formula; space group; system; method; remark; result; measured
Cs2PdBr3Cl; No. 38; -; DFT (PBEsol); -; "mass per unit volume 3.895 g/cc; mean nearest-neighbor separation 2.704 Å; cell parameter a 4.776 Å; lattice constant b 10.54 Å; lattice constant c 10.97 Å; average distance from the Cs site to its 8 nearest neighbors 3.610 Å"; -
C40 molybdenum disilicide; -; -; PW91; without LO-TO splitting; highest phonon wavenumber at q = 0 (without LO–TO splitting) 413 cm-1; MoSi2 (I4/mmm): highest zone-centre phonon = 440 cm⁻¹ (Raman scattering)
Hf3NbS8; No. 221; at 4.5 GPa; DFT (PBE); doubtful: the average over energy may be far from the value at the Fermi level itself, and can even change the other way; electronic density of states near the Fermi level (within about 0.4 eV) 0.462 states/eV per atom; -
Ga2AlAs3; No. 186; -; DFT (PBE); -; "mass per unit volume 4.570 g/cc; mean nearest-neighbor separation 2.484 Å; cell parameter a 4.051 Å; lattice constant c 20.01 Å; average distance from the As site to its 4 nearest neighbors 2.487 Å"; -
Mg4ZnO5; No. 87; -; r2SCAN meta-GGA; doubtful; directional harmonic mean hole mass ⟨1/m_h*⟩⁻¹ 2.377 m_0; -
InGaAlP3; Imm2; -; DFT (PBE); -; directional harmonic mean hole mass ⟨1/m_h*⟩⁻¹ 0.238 m_0; -
Ti4Fe6CoGe6; No. 229; -; DFT (PBE); -; largest single-site spin moment (m_max) 1.110 Bohr magnetons; -
ReO3-type tungsten trioxide; -; +1% biaxial strain in the (001) plane, other dimensions held; DFT (PBE); doubtful; directional harmonic mean hole mass ⟨1/m_h*⟩⁻¹ 1.786 m_0; -
GeTaCSn; No. 156; -; SevenNet-l3i5 (machine-learned potential); doubtful: it relaxed to a cell whose proportions differ from the given one's by over 8%; atomic volume 18.9 Å^3/atom; -
carbon (C); No. 227; -; MACE-MPA-0 (machine-learned potential); without LO-TO splitting; highest phonon wavenumber at q = 0 (without LO–TO splitting) 1161 cm-1; highest zone-centre phonon = 1332 cm⁻¹ (diamond, single crystal, T2g, Raman)
cobalt monoboride (CoB); No. 63; -1.2% uniaxial strain along [100]; DFT-LDA; -; "Fermi-level density of states 0.311 states/eV per atom; Fermi velocity averaged over the Fermi surface 3.509 10⁵ m/s; E_strained − E_unstrained 0.929 meV atom⁻¹; uniaxial stress (tension positive) -3.191 GPa"; -
Zn2SSe; No. 160; -; DFT-LDA; doubtful: it includes the strain energy of another functional's geometry; formation energy -0.77 eV/atom; -
AgCuZn2; No. 123; +3% uniaxial strain along [110]; MACE-MPA-0 (machine-learned potential); -; "E_strained − E_unstrained 2.030 meV atom⁻¹; uniaxial stress (tension positive) 1.596 GPa"; -
In2B3N3P2; Cm; at 5 GPa; WC; -; directional harmonic mean hole mass ⟨1/m_h*⟩⁻¹ 0.604 m_0; -
Ni2InSb; No. 225; at 6 GPa; DFT (PBE); -; computed electronic band gap 0.00 eV; -
Cd3ZnSe4; Cm; -; Stillinger-Weber (force field); -; lowest Γ-point phonon frequency excluding acoustic modes (imaginary reported as negative) 57.46 cm-1; -
ZrPtSi2; No. 31; -; DFT (PBEsol); -; atomic volume 15.5 Å^3/atom; -
Ba3V3Tl2; No. 194; -; DFT (PBE); -; largest single-site spin moment (m_max) 0.000 Bohr magnetons; -
Ti; Im-3m; at 2 GPa; r2SCAN meta-GGA; -; atomic volume 16.9 Å^3/atom; Ti (Im-3m) at ambient pressure: volume = 17.68 Å³/atom (298 K, diffraction)
aluminum phosphide (AlP); No. 166; on the lattice of GaP; r2SCAN+D3(BJ); -; computed direct band gap 0.966 eV; unstrained AlP (F-43m): smallest direct gap = 3.62 eV
L11 PtCu; -; -0.5% biaxial strain in the (0001) plane; PET-OMAD-S (machine-learned potential); -; atomic volume 13.3 Å^3/atom; -
NaLaTi2O6; P4/mmm; -; DFT (PBEsol); -; "cell parameter a 3.855 Å; lattice constant c 7.801 Å; mass per unit volume 5.064 g/cc; mean nearest-neighbor separation 2.079 Å; shortest La–X distance (X in the first shell) 2.644 Å; longest La–X distance (X = first-shell neighbor) 2.726 Å"; -
Ga2AlP3; No. 119; +1% biaxial strain in the (110) plane; PET-MAD-S 1.6 (machine-learned potential); -; atomic volume 20.6 Å^3/atom; -
MnNi3; No. 221; +0.8% biaxial strain in the (110) plane; MACE-MPA-0 (machine-learned potential); -; "E_strained − E_unstrained 1.733 meV atom⁻¹; mean in-plane normal stress in the tension-positive convention 2.979 GPa"; -